YbTe (Fm-3m) was studied in SCAN, where its polycrystalline shear modulus G equals 29.8 GPa, its polycrystalline Young's modulus E equals 72.1 GPa, its Poisson's ratio (polycrystalline average) equals 0.209, its C11 equals 112 GPa, its C12 equals 6.1 GPa and its C13 equals 6.1 GPa. Measurements on GaAs (F-43m) find a formation enthalpy of -71 kJ/mol (298 K). zinc blende GaAs was studied in vdW-DF3-opt2, where its ΔEf equals -0.33 eV/atom. When CoSb2O6 (P42/mnm) is measured, a = 4.64, c = 9.25 Å (trirutile). CoSb2O6 (P42/mnm) was studied in vdW-DF-cx, where its cell parameter a equals 4.670 Å and its lattice constant c equals 9.421 Å. Within HSE, orthorhombic BeSiN2 (Pna21) is found to have a ΔEf of -1.31 eV/atom. defect chalcopyrite Ga2ZnS4 was studied in PBE0, where its theoretical band gap equals 4.18 eV. Within DD-RSH-CAM with spin-orbit coupling, delta-CsPbI3 (Pnma) (on the r2SCAN+rVV10 structure) is found to have a theoretical band gap of 3.24 eV. scheelite GdLiF4 was studied in PBE0, where its Gd spin moment equals 6.88 μ_B. As measured, CuCl (F-43m) has a volume of 19.90 Å³/atom (diffraction). Within HSE, zinc-blende CuCl (F-43m) is found to have a V/N of 20.2 Å³/atom. FeSO4 (Pnma) was studied in HSE, where its theoretical band gap equals 4.06 eV. Measurements on K2ZnC4N4 (Fd-3m) find a volume of 22.41 Å³/atom (diffraction). Within r²SCAN+D3, spinel-type K2ZnC4N4 is found to have a V/N of 21.8 Å³/atom. Experiment gives AlSb (F-43m) an electronic permittivity of 10.24 (300 K). AlSb (F-43m) was studied in HSE, where its ion-clamped dielectric constant equals 9.99. Within BEEF-vdW, VRu2Ge (Fm-3m) is found to have a V/N of 13.8 Å³/atom.